CaMnSi2O6 (C2/c): theory against experiment

### Bulk modulus
| source | value | notes |
|---|---|---|
| experiment | 97.3 GPa | single crystal, high-pressure single-crystal X-ray diffraction |
| r2SCAN | 108 GPa | calculated |
| HSE06 | 97 GPa | calculated |
| r2SCAN+U | 107 GPa | calculated |

### Formation energy
| source | value | notes |
|---|---|---|
| experiment | -2947.2 kJ/mol, or -3.0546 eV/atom | formation enthalpy, clinopyroxene, 298 K |
| r2SCAN+U+rVV10 | -3.035 eV/atom | calculated |
| PBE | -2.592 eV/atom | calculated |
| r2SCAN | -2.944 eV/atom | calculated |
| r2SCAN+U | -3.042 eV/atom | calculated |
| HSE06 | -2.842 eV/atom | calculated |

### Density
| source | value | notes |
|---|---|---|
| experiment | 3.56 g/cm³ | johannsenite |
| HSE06 | 3.52 g/cm³ | calculated |
| r2SCAN+U | 3.55 g/cm³ | calculated |
| r2SCAN+U+rVV10 | 3.59 g/cm³ | calculated |
| r2SCAN | 3.56 g/cm³ | calculated |
| PBE | 3.44 g/cm³ | calculated |

### Volume
| source | value | notes |
|---|---|---|
| experiment | 11.48 Å³/atom | diffraction |
| r2SCAN | 11.52 Å³/atom | calculated |
| HSE06 | 11.67 Å³/atom | calculated |
| r2SCAN+U | 11.57 Å³/atom | calculated |
| r2SCAN+U+rVV10 | 11.43 Å³/atom | calculated |
| PBE | 11.93 Å³/atom | calculated |